Crystal; Symmetry; Case; Theory; Remark; Result; lab value
Ag1 Be1 Na1 S4 Si1; C2221; -; r²SCAN; -; bulk modulus 53 GPa; -
ordered Sn0.25Ge0.5Si0.25; I-42d; -; HSE; -; "calculated least direct gap 1.05 eV; density 4.92 g/cm³"; -
ZrBi3; I4/mcm; -; r²SCAN+D4; -; "density 10.31 g/cm³; energy above competing phases 143 meV/atom; states at Fermi level 0.54 per eV per atom"; -
C6 Mo1 Sb2 Ti8; Cm; -; r²SCAN; -; bulk modulus 161 GPa; -
CePO4 (cerium orthophosphate); P6222; -; r²SCAN+U; -; formation energy -3.3 eV/atom; CePO4 (monoclinic, P21/c): formation enthalpy = -1939 kJ/mol, or -3.349 eV/atom
Bi1 In1 La2 O7; P4122; -; HSEsol; -; net magnetic moment 0.0 μB/atom; -
O9 V5; C2/c; -; r²SCAN; -; "density 4.51 g/cm³; energy above competing phases 37 meV/atom; cohesive energy 6.13 eV/atom; states at Fermi level 0.36 per eV per atom"; -
Ag2 Al5 Mn9; P4/mmm; -; r²SCAN; -; formation energy -0.2 eV/atom; -
perovskite-type rubidium tantalate(211) surface; -; another cut; r²SCAN; may be polar; surface energy 2.1 J/m2; -
Os2TaIn; Fm-3m; (331) surface; r²SCAN; -; work function 4.1 eV; -
Ca2Be2As2S; R-3m; -; r²SCAN+rVV10; -; bulk modulus 72 GPa; -
Al2 O4 V1; P4122; -; r²SCAN+U; -; volume 10 Å³/atom; -
As1 Cs3 O3; P213; -; r²SCAN+rVV10; -; volume 25 Å³/atom; -
Y2RhSe; R-3m; (10-14) surface; r²SCAN; -; surface energy 0.7 J/m2; -
ZrMnFe; Imma; -; r²SCAN; -; volume 15 Å³/atom; -
ordered Hf0.5Ti0.5IrPt2; I4/mmm; -; GGA-PBEsol; -; formation energy -0.9 eV/atom; -
B2 Co1 W2; Immm; -; r²SCAN; -; "density 14.65 g/cm³; energy above competing phases -17 meV/atom; cohesive energy 7.03 eV/atom; states at Fermi level 0.47 per eV per atom"; -
Zr2Ni6Rh; C2/m; -; r²SCAN; -; "density 8.92 g/cm³; energy above competing phases 39 meV/atom; cohesive energy 5.38 eV/atom; states at Fermi level 0.91 per eV per atom"; -
Hf20 Se12 Sr1; P2/m; -; r²SCAN; -; "shear modulus 61 GPa; Young's modulus 154 GPa"; -
Sr5MoO8; Pnnm; -; r²SCAN; -; "shear modulus 43 GPa; Young's modulus 112 GPa"; -
B1 Ba1 Cu1 La1 O5; P4bm; -; r²SCAN; -; "largest atomic moment 0.51 μB; magnetisation 0.00 T"; -
NaSrCaSiO4F; Fmmm; -; HSE; -; calculated band gap 6.5 eV; -
X1-erbium monosilicate; -; -; r²SCAN; -; volume 12 Å³/atom; volume = 12.28 Å³/atom (diffraction)
Ce1 Mg1 N6 Zr3; Cmc21; -; r²SCAN; -; formation energy -1.7 eV/atom; -